r²SCAN predicts that ordered Hg<sub>0.8</sub>Zn<sub>0.2</sub>Te(11-20) (space group R3m, rhombohedral) (9.1 Å slab) has an electron affinity of 4.10 eV.
MS2 gives ordered CdS<sub>0.5</sub>Se<sub>0.5</sub>(11-20) (space group P3m1, trigonal) (8.4 Å slab) an electron affinity of 4.12 eV.
PBEsol+D3 predicts that Al<sub>2</sub>NP(1 0 0) (space group P-4m2, tetragonal) (8.9 Å slab) has an electron affinity of 4.15 eV.
LDA predicts that the (1 0 1) surface of bismuth oxyselenide (Bi<sub>2</sub>O<sub>2</sub>Se) (space group I4/mmm, tetragonal) (11.2 Å slab) has an electron affinity of 3.67 eV.
PBEsol predicts that PbCaF<sub>4</sub>(0 1 0) (space group P2<sub>1</sub>/m, monoclinic) (3.8 Å slab) has an electron affinity of 1.96 eV.
PBE0@PBE gives an isolated sheet of ZrHfS<sub>3</sub>Se (space group Pm, monoclinic) (2 monolayers) an electron affinity of 4.55 eV.
PBEsol+D3 predicts that elpasolite cesium sodium indium chloride(1 1 0) (7.4 Å slab) has an electron affinity of 3.55 eV.
LDA predicts that the (11-20) surface of In2PAs (space group R3m) (4.3 Å film) has an electron affinity of 3.72 eV.
PBEsol gives the (111) surface of Ba2Si (space group Fm-3m) (18.5 Å film) an electron affinity of 1.82 eV.
HSEsol gives an isolated sheet of tetradymite (Bi<sub>2</sub>Te<sub>2</sub>S) (space group R-3m, rhombohedral) (2 monolayers) an electron affinity of 4.65 eV.
HSE06@PBE gives an isolated sheet of 2H-WSSe (space group P6<sub>3</sub>mc, hexagonal) (2 monolayers) (remark: doubtful) an electron affinity of 2.94 eV.
optB88-vdW gives the (001) surface of GeSiO4 (space group P-421m) (11.1 Å film) an electron affinity of 5.40 eV.
PBE gives ordered Ge<sub>0.75</sub>Si<sub>0.25</sub>(11-20) (space group R3m, rhombohedral) (H-terminated 8.0 Å slab) an electron affinity of 3.41 eV.
PBE gives ordered Mg<sub>0.5</sub>Zn<sub>0.5</sub>O(11-20) (space group R3m, rhombohedral) (9.8 Å slab) an electron affinity of 3.71 eV.
HSE06 gives ordered Cd<sub>0.5</sub>Hg<sub>0.5</sub>Te(11-20) (space group P3m1, trigonal) (9.2 Å slab) an electron affinity of 3.77 eV.
PBE+D3(BJ) predicts that wurtzite cadmium(II) oxide(10-10) (15.7 Å slab) has an electron affinity of 5.28 eV.
LDA gives an isolated sheet of CdPO<sub>3</sub> an electron affinity of 6.20 eV.
HSE06@PBE predicts that an isolated sheet of ordered GaSe<sub>0.5</sub>S<sub>0.5</sub> (space group R3m, rhombohedral) (3 monolayers) (remark: doubtful) has an electron affinity of 3.43 eV.
As measured, the (110) surface of GaP (F-43m) has an electron affinity of 3.74 eV ((110) face, photoemission ionisation energy less the band gap). PBE0@PBE predicts that the (110) surface of zinc-blende GaP (space group F-43m) (9.7 Å film) has an electron affinity of 3.78 eV.
PBE+D3(BJ) predicts that an isolated sheet of ordered Hf<sub>0.8</sub>Ti<sub>0.2</sub>S<sub>2</sub> (space group C2/m, monoclinic) (2 monolayers) has an electron affinity of 5.58 eV.
LDA predicts that an isolated sheet of Ti<sub>3</sub>HfN<sub>4</sub>Cl<sub>4</sub> (space group Cmm2, orthorhombic) (1-layer) (remark: doubtful) has an electron affinity of 5.84 eV.
PBEsol gives HfSr<sub>2</sub>SiO<sub>6</sub>(1 1 0) (space group Fm-3m, cubic) (10.9 Å slab) an electron affinity of 3.73 eV.
optB88-vdW predicts that monoclinic zinc tungstate(0 0 1) (7.4 Å slab) has an electron affinity of 5.76 eV.
HSE03 gives ordered Cd<sub>0.5</sub>Zn<sub>0.5</sub>S(11-20) (space group P3m1, trigonal) (7.9 Å slab) an electron affinity of 3.58 eV.
In the lab, BN (cubic, F-43m) shows an electron affinity of -0.3 eV. rev-vdW-DF2 predicts that an isolated sheet of boron nitride (BN) (space group Fmm2, orthorhombic) (4 monolayers) has an electron affinity of 2.22 eV.
PBEsol gives the (0001) surface of β-Ge3N4 (space group P63/m) (7.8 Å film) an electron affinity of 5.15 eV.
LDA gives ordered In<sub>0.5</sub>Al<sub>0.5</sub>N(1 1 0) (space group I-42d, tetragonal) (6.6 Å slab) an electron affinity of 4.61 eV.
HSE06@PBE gives Al<sub>2</sub>GaP<sub>3</sub>(0 1 0) (space group Imm2, orthorhombic) (17.4 Å slab) an electron affinity of 4.17 eV.
LDA predicts that the Sb<sub>P</sub> defect in a sheet of phosphorus (P) (3.12% Sb-doped) (remark: doubtful) has an electron affinity of 4.70 eV.
PBEsol gives the (1 0 0) surface of yttrium niobate (YNbO<sub>4</sub>) (space group P2<sub>1</sub>, monoclinic) (10.2 Å slab) an electron affinity of 4.11 eV.
SCAN gives beta-AlGaO<sub>3</sub>(0 0 1) (11.0 Å slab) an electron affinity of 5.01 eV.
PBE+D3(BJ) predicts that Rb<sub>4</sub>HCl<sub>3</sub>(1 1 0) (space group P4/mmm, tetragonal) (16.1 Å slab) has an electron affinity of 0.83 eV.